Calculated properties

1. Be4S3O (P-43m): AM05 volume per atom 12.1 Å3/atom
2. ZrScSi$_{2}$Sb$_{2}$ (P4mm, no. 99): optB86b-vdW volume per atom 20.4 Å3/atom
3. Ge$_{5}$S$_{2}$Se$_{2}$Te (R3m, no. 160): r²SCAN volume per atom 23.6 Å3/atom
4. Ga$_{3}$CoY$_{2}$ (Cm, no. 8): N12 volume per atom 18.4 Å3/atom
5. Au$_{3}$Rh$_{2}$ (I4/mmm, no. 139): SOGGA volume per atom 15.4 Å3/atom
6. In2Ga2SbAs3 (Cm): r2SCAN+SOC volume per atom 27.0 Å3/atom
7. N$_{2}$SeS$_{2}$O$_{2}$ (C2/c, no. 15), at 1 GPa: r2SCAN+D3(BJ) volume per atom 16.6 Å3/atom
8. CuMoV$_{2}$ (Fm$\bar{3}$m, no. 225): SG4 volume per atom 13.3 Å3/atom
9. BiInRb$_{2}$Br$_{6}$ (R3, no. 146): PET-MAD-S 1.6 (machine-learned potential) volume per atom 39.7 Å3/atom
10. CdCu$_{2}$GeTe$_{4}$ (I$\bar{4}$2m, no. 121): PET-OMat-S+D3(BJ) (machine-learned potential) volume per atom 28.2 Å3/atom
11. AlHgSc$_{2}$ (P4/mmm, no. 123): PBEsol volume per atom 19.9 Å3/atom
12. KRb2YI6 (R-3): PET-OMat-S (machine-learned potential) volume per atom 51.1 Å3/atom
13. Ti$_{3}$ZrSb$_{2}$P$_{2}$ (P3m1, no. 156): PET-OMat-S (machine-learned potential) volume per atom 18.9 Å3/atom
14. Hg6S3Se2Te (P3m1): Stillinger-Weber (force field) volume per atom 27.3 Å3/atom
15. AlY$_{3}$N (Pm$\bar{3}$m, no. 221): r²SCAN volume per atom 21.7 Å3/atom
16. TaC (Cmcm): LDA volume per atom 11.7 Å3/atom; vs experiment: TaC (Fm-3m): volume = 11.04 Å³/atom (diffraction)
17. IrCsTe$_{2}$ (P6$_{3}$/mmc, no. 194): r²SCAN volume per atom 30.9 Å3/atom
18. Hf3Rh6Zn2Ga (Immm), at 5 GPa: PET-OMAD-S (machine-learned potential) volume per atom 14.5 Å3/atom
19. La3FeIn (P4mm): PET-OMat-S (machine-learned potential) volume per atom 29.9 Å3/atom
20. CdBaO$_{2}$ (P3$_{1}$21, no. 152): PBEsol0 volume per atom 18.9 Å3/atom; vs experiment: CdBaO2 (Pnma): volume = 16.86 Å³/atom (diffraction)
21. PbSiO$_{4}$ (Cmmm, no. 65): PBEsol volume per atom 10.8 Å3/atom
22. Cd8S2Te5Se (P1): HSE06 volume per atom 31.8 Å3/atom
23. ScZnSe$_{2}$ (P4/mmm, no. 123): MS1 volume per atom 20.5 Å3/atom
24. Pb$_{4}$MgTe$_{3}$SSe (Cm, no. 8): LC-ωPBE+SOC volume per atom 30.9 Å3/atom
25. SnZr (Cmcm, no. 63): HSE06 volume per atom 22.8 Å3/atom
26. TaNb2 (Cmmm): HSE06 volume per atom 17.9 Å3/atom
27. V$_{2}$ZrScSb$_{2}$ (I4mm, no. 107): PBEsol volume per atom 18.9 Å3/atom
28. AlBN$_{2}$ (Cm, no. 8): optB88-vdW volume per atom 9.1 Å3/atom
29. AuLi$_{2}$As (Cmcm, no. 63): PET-MAD-S 1.6 (machine-learned potential) volume per atom 17.5 Å3/atom
30. KHSe (R3m, no. 160): HSE06 volume per atom 26.5 Å3/atom
31. La$_{2}$AsTe (C2/m, no. 12): LDA volume per atom 30.2 Å3/atom
32. 1T-palladium diselenide (P$\bar{3}$m1, no. 164): r2SCAN+rVV10 volume per atom 19.9 Å3/atom; vs experiment: PdSe2 (Pbca): volume = 21.20 Å³/atom (diffraction)